Q: What does LAK give for B2 NiAl?
A: The bulk modulus is 179 GPa.
Experiment gives it a bulk modulus of 158 GPa.

Task: estimate the GFN1-xTB (tight binding) result for W2MoVS8 (Pmm2, No. 25).
Answer: bulk modulus 53 GPa

Task: estimate the PET-MAD-S 1.6 (machine-learned potential) result for omeiite (OsAs2).
Answer: bulk modulus 162 GPa

Q: What does CHGNet 0.3.0 (machine-learned potential) give for zinc-blende MgTe?
A: The bulk modulus is 57 GPa.

Q: What does MACE-MPA-0 (machine-learned potential) give for K2TaVO6 (Amm2, No. 38)?
A: The bulk modulus is 88 GPa.

Q: What does DFT-PBE give for hexagonal K3As?
A: The bulk modulus is 13 GPa.

Q: What does PET-MAD-S 1.6 (machine-learned potential) give for ordered GaP0.5As0.25Sb0.25 (Cm, No. 8)?
A: The bulk modulus is 65 GPa.

Q: What does DFT-PBE give for TaNbSb2 (Imm2)?
A: The bulk modulus is 130 GPa.

Q: What does DFT-PBE give for CdS (R-3m, No. 166) (with the lattice vectors of MnS)?
A: The bulk modulus is 178 GPa.
Experiment gives unstrained CdS (P63mc) a bulk modulus of 62 GPa.

Task: estimate the PET-OMAD-S (machine-learned potential) result for Zr5HfCN5 (P3m1).
Answer: bulk modulus 236 GPa

Task: estimate the PET-OMat-S (machine-learned potential) result for CoAl2 (Fddd).
Answer: bulk modulus 112 GPa

Task: estimate the AM05 result for B2 W0.5Mo0.5 (starting from the CsCl-type structure).
Answer: bulk modulus 305 GPa

Task: estimate the PET-OMat-S (machine-learned potential) result for Li2SnWO6 (R3, No. 146).
Answer: bulk modulus 130 GPa

Task: estimate the SevenNet-0 (machine-learned potential) result for ordered Cd0.25Zn0.75Se (P-43m, No. 215) (with the lattice vectors of CdZn3S4).
Answer: bulk modulus 102 GPa

Q: What does MACE-MPA-0 (machine-learned potential) give for CaZn3O4 (I-42m, No. 121)?
A: The bulk modulus is 108 GPa.

Task: estimate the DFT-PBEsol result for H2CdGeO4 (Pm, No. 6).
Answer: bulk modulus 137 GPa

Task: estimate the PBE+D3(BJ) result for BiPTe2 (P3m1, No. 156) (with the lattice vectors of BiAsTe2).
Answer: bulk modulus 35 GPa

Q: What does SevenNet-l3i5 (machine-learned potential) give for ordered GaP0.25As0.25Sb0.5 (Pm, No. 6)?
A: The bulk modulus is 51 GPa.

Q: What does PET-OMAD-S (machine-learned potential) give for CdCu4S5 (R3m, No. 160)?
A: The bulk modulus is 83 GPa.

Q: What does SevenNet-l3i5 (machine-learned potential) give for LiLaTa2O6 (P4/mmm)?
A: The bulk modulus is 188 GPa.

Q: What does DFT-PBEsol give for Mg (C2/m, No. 12)?
A: The bulk modulus is 38 GPa.
Experimentally, Mg (hcp, P63/mmc) has a bulk modulus of 35.4 GPa (polycrystal).

Q: What does SevenNet-0 (machine-learned potential) give for TaNbCN (Pmm2)?
A: The bulk modulus is 283 GPa.

Task: estimate the MACE-MPA-0 (machine-learned potential) result for Cu4In3AlO8 (P2/m).
Answer: bulk modulus 126 GPa

Q: What does DFT-PBE give for ScPt3 (Pm-3m, No. 221) (with the lattice vectors of ScGa3)?
A: The bulk modulus is 123 GPa.